Simulation summary

formula & space group & case & method & remark & result & lab value \\
\hline
trigonal InAlP$_2$ & P3m1, #156 & (11$\bar{2}$0) biaxial strain, ε$_∥$ = +2%, ε$_⊥$ = 0 & PBEsol & doubtful & average ε$_∞$ 9.598; n$_{avg}$ (long-wavelength limit, mean over directions) 3.098 & InAlP2 (alloy, F-43m): refractive index = 2.9251 (film, at 1735.21 nm, spectroscopic ellipsometry at 1.735 µm) \\
Al5P3As2 & I-4m2 & - & r2SCAN & doubtful: the differences between the cells may be largely numerical noise or rounding & average ε$_∞$ 7.671 & - \\
zinc-blende BeS & F$\bar{4}$3m, #216 & - & PBE & - & average ε$_∞$ 5.262; n$_{avg}$ (long-wavelength limit, mean over directions) 2.294; birefringence Δn (n$_e$ − n$_o$) 0.000 & - \\
rhombohedral ZnTiO$_3$ & R$\bar{3}$, #148 & keeping the CdTiO$_3$ lattice & PBE & - & average ε$_∞$ 5.523; n$_{avg}$ (long-wavelength limit, mean over directions) 2.350; birefringence Δn (n$_e$ − n$_o$) -0.345 & - \\
vacancy-ordered layered perovskite Cs$_3$Bi$_2$Br$_9$ & - & uniaxial strain ∥ [1$\bar{1}$00]: +4.5%, transverse dimensions constant & PBEsol & - & average ε$_∞$ 3.996; n$_{avg}$ (long-wavelength limit, mean over directions) 1.999 & - \\
rhombohedral Ba$_2$PCl & R$\bar{3}$m, #166 & - & PBEsol & doubtful & average ε$_∞$ 5.904; n$_{avg}$ (long-wavelength limit, mean over directions) 2.430 & - \\
orthorhombic Ag$_2$SiO$_3$ & Cmcm, #63 & - & PBEsol & doubtful & average ε$_∞$ 4.588; n$_{avg}$ (long-wavelength limit, mean over directions) 2.142 & - \\
trigonal InAl$_3$N$_4$ & P3m1, #156 & pressure: 6 GPa & PBE & - & average ε$_∞$ 5.213 & - \\
K3OCl & Pm-3m & - & LDA & doubtful & average ε$_∞$ 2.966; n$_{avg}$ (long-wavelength limit, mean over directions) 1.722 & - \\
hexagonal LiNbO$_2$ & P6$_3$/mmc, #194 & +1% equibiaxial strain in (0001) & LDA & - & average ε$_∞$ 8.761; n$_{avg}$ (long-wavelength limit, mean over directions) 2.960 & - \\
tetragonal ScIn$_2$AlN$_4$ & P$\bar{4}$2m, #111 & keeping the ScGa$_2$AlN$_4$ lattice & PBEsol & - & average ε$_∞$ 6.249; n$_{avg}$ (long-wavelength limit, mean over directions) 2.500; birefringence Δn (n$_e$ − n$_o$) -0.034 & - \\
KRbBi2F8 & P2/m & - & r2SCAN & - & average ε$_∞$ 2.566 & - \\
spinel Hf$_3$N$_4$ & - & - & PBEsol & doubtful & average ε$_∞$ 9.433; n$_{avg}$ (long-wavelength limit, mean over directions) 3.071 & - \\
orthorhombic Pb$_3$SSe$_2$ & Immm, #71 & (001) biaxial strain, ε$_∥$ = +2.4%, ε$_⊥$ = 0 & PBE & doubtful & average ε$_∞$ 17.14; n$_{avg}$ (long-wavelength limit, mean over directions) 4.141 & - \\
trigonal CdMgTe$_2$ & P3m1, #156 & (0001) biaxial strain, ε$_∥$ = +1.6%, ε$_⊥$ = 0 & PBEsol & doubtful & average ε$_∞$ 6.992; n$_{avg}$ (long-wavelength limit, mean over directions) 2.644 & - \\
zinc-blende CdS & F-43m & -1% uniaxial strain along [001] & PBEsol & doubtful & average ε$_∞$ 6.478; n$_{avg}$ (long-wavelength limit, mean over directions) 2.545 & unstrained CdS (hawleyite, F-43m): refractive index = 2.5 (at 589 nm); unstrained CdS (zincblende, F-43m): electronic permittivity = 5.27 \\
rhombohedral Cs$_2$O & R$\bar{3}$m, #166 & (0001) biaxial strain, ε$_∥$ = -3%, ε$_⊥$ = 0 & PBE & doubtful & average ε$_∞$ 4.732 & - \\
monoclinic Al$_8$As$_7$Sb & Pm, #6 & (001) biaxial strain, ε$_∥$ = +2%, ε$_⊥$ = 0 & PBEsol & doubtful & average ε$_∞$ 10.19; n$_{avg}$ (long-wavelength limit, mean over directions) 3.193 & - \\
zinc-blende AlP & F$\bar{4}$3m, #216 & keeping the GaP lattice & PBE & - & average ε$_∞$ 8.154; n$_{avg}$ (long-wavelength limit, mean over directions) 2.856; birefringence Δn (n$_e$ − n$_o$) 0.000 & unstrained AlP (F-43m): electronic permittivity = 7.54; unstrained AlP (zincblende, F-43m): refractive index = 3 (298 K) \\
cubic BaSnO$_3$ & - & P4mm before relaxation & PBEsol & doubtful & average ε$_∞$ 5.117 & electronic permittivity = 3.3 (cubic perovskite, single crystal) \\
cubic BAs & F-43m & - & PBE & - & average ε$_∞$ 9.860; n$_{avg}$ (long-wavelength limit, mean over directions) 3.140; birefringence Δn (n$_e$ − n$_o$) 0.000 & refractive index = 3.04 (at 908 nm, Fabry-Perot interference) \\
rock-salt CaSe & Fm-3m & - & PBEsol & - & average ε$_∞$ 5.840; n$_{avg}$ (long-wavelength limit, mean over directions) 2.417; birefringence Δn (n$_e$ − n$_o$) 0.000 & electronic permittivity = 5.04 (rock-salt), refractive index = 2.274 (B1, at 589 nm) \\
rhombohedral K$_4$CdP$_2$ & R$\bar{3}$m, #166 & uniaxial [11$\bar{2}$0] strain of -0.8% & PBEsol & doubtful & average ε$_∞$ 4.976; n$_{avg}$ (long-wavelength limit, mean over directions) 2.231 & - \\
trigonal BeZnO$_2$ & P3m1, #156 & - & PBEsol & - & average ε$_∞$ 3.922; n$_{avg}$ (long-wavelength limit, mean over directions) 1.980; birefringence Δn (n$_e$ − n$_o$) 0.055 & - \\
orthorhombic SrCaPI & Pmm2, #25 & pressure: 3 GPa & PBEsol & doubtful & average ε$_∞$ 5.073 & - \\
tetragonal Zn$_3$SeTe$_2$ & I$\bar{4}$m2, #119 & - & PBEsol & doubtful & average ε$_∞$ 8.678; n$_{avg}$ (long-wavelength limit, mean over directions) 2.946 & - \\
cubic Mg$_4$GeSiO$_8$ & F$\bar{4}$3m, #216 & - & PBE & - & average ε$_∞$ 3.217; n$_{avg}$ (long-wavelength limit, mean over directions) 1.794; birefringence Δn (n$_e$ − n$_o$) 0.000 & - \\
Cs3NbO8 & I-42m & on the lattice of Rb3NbO8 & r²SCAN+D3(BJ) & - & average ε$_∞$ 3.084; n$_{avg}$ (long-wavelength limit, mean over directions) 1.756; birefringence Δn (n$_e$ − n$_o$) 0.013 & - \\
trigonal GaAl$_2$PAs$_2$ & P3m1, #156 & - & PBE & doubtful & average ε$_∞$ 10.19 & - \\
monoclinic ScGa$_2$Y$_3$N$_6$ & Cm, #8 & - & r2SCAN & - & average ε$_∞$ 6.166 & - \\
CdAl2Te4 & Fd-3m & - & PBE & doubtful & average ε$_∞$ 11.77; n$_{avg}$ (long-wavelength limit, mean over directions) 3.431 & - \\
rutile TiO$_2$ & - & shear strain of +3% between the [001] and [100] directions & PBEsol & - & average ε$_∞$ 7.971; n$_{avg}$ (long-wavelength limit, mean over directions) 2.823 & unstrained TiO2 (P42/mnm): electronic permittivity = 6.34 (average over crystal directions); unstrained TiO2 (rutile, P42/mnm): refractive index = 2.58 (single crystal, at 633 nm) \\